ordered InAs₀.₂₅P₀.₇₅ (space group Pm-3m), +1% uniaxial strain parallel to [110]; DFT-r2SCAN; softest optical mode frequency at q = 0 (negative if unstable) 45.35 cm^-1
LuCuSnS₃ (space group P2₁/m); DFT-PBEsol; volume 20.0 Å3/atom
BeO (space group I4/m); optB88-vdW; volume 8.1 Å3/atom; vs measured: BeO (P63mc): volume 6.90 Å³/atom (diffraction)
1T-HfSe₂ (space group P-3m1); HSE06+D3; a 3.737 angstrom; unit cell dimension c 6.333 angstrom; calculated density 7.293 g/cm^3; mean nearest-neighbor separation 2.660 angstrom; shortest Se nearest-neighbour distance 2.660 angstrom; first-shell Se bond distance (max.) 2.660 angstrom; vs measured: a = 3.733, c = 6.146 Å (C6), density 7.46 g/cm³